Mn₂TlAs₂ in I4/mmm was studied in a learned potential, on a structure that the potential relaxed and DFT didn't, where its MLIP-relaxed volume (no DFT relaxation) equals 21.94 Å^3/atom, its E_f (MLIP energy and geometry, not DFT-relaxed) equals -0.146 eV/atom and its ML-potential decomposition energy (negative if stable, structure relaxed by the potential and not by DFT) equals 137 meV atom⁻¹.
Within r2SCAN, a (100)-oriented surface of NaLiHgGe in Pnma is found to have an electron work function of 1.95 eV.
A (100)-oriented surface of Cu₅AuSnGe in Pmm2 was studied in r2SCAN, where its specific surface energy equals 0.86 J/m2.
MgSnAsP in I2₁2₁2₁ (light: sun, lifetime: 1, gap: HSE06, bands: semilocal) was studied in AMSET (on r²SCAN's bands), where its μe in the photovoltaic cell equals 1099.9 cm2/V·s and its μp in the cell equals 108.9 cm2/V·s.
Mg2ZnO3 in R3m was studied in r2SCAN, where its magnetic moment equals 0.00 μB per atom.
Within r2SCAN, Co2Pd14S7 in P-43m is found to have a mass density of 8.52 g/cm³, an energy relative to competing phases of 25 meV atom⁻¹, an energy of cohesion of 4.10 eV/atom and a DOS at EF of 0.32 per eV per atom.
CuFeSc₂O₅ in P6̄m2 was studied in r2SCAN, where its magnetic moment equals 0.00 μB per atom.
Within r2SCAN, ScGa₅As in Pmmm is found to have a magnetic moment of 0.00 μB per atom.
In the lab, SiC (F-43m) shows a shear modulus of 192 GPa (zinc blende (3C, beta), quoted earlier experiment) and a Young's modulus of 466 GPa (β (cubic), bulk value). Within r²SCAN+rVV10, 3C-SiC is found to have an elastic shear modulus of 203 GPa and an elastic modulus of 470 GPa.
Within HSE06, BNO4 in P21/c is found to have a computed E_gap of 3.76 eV.
Within r2SCAN, Sr₂Mg₃S₅ in Pmn2₁ is found to have a computed minimum direct energy gap of 2.74 eV.
LaYb₂N₃ in P3̄m1 was studied in r2SCAN, where its largest atomic magnetic moment equals 0.83 Bohr magnetons, its saturation magnetization equals 0.00 T, its magnitude of the spin polarization at the Fermi level equals 0.00 % and its E(lowest non-FM order) − E(FM) equals -6 meV per magnetic atom.
Within r2SCAN, Ba₃Gd₄O₉ in R32 is found to have a volume of 17.7 Å^3/atom.
YPtTiTe₅ in Cmc2₁ was studied in r²SCAN+rVV10, where its formation energy per atom equals -0.84 eV/atom.
Within r2SCAN, BaRh₂O₄ in Fd3̄m is found to have a magnetic moment of 0.00 μB per atom.
Within r²SCAN+rVV10, Sn₂Ge₂Sb₅ in R3̄m is found to have a magnetic moment of 0.00 μB per atom.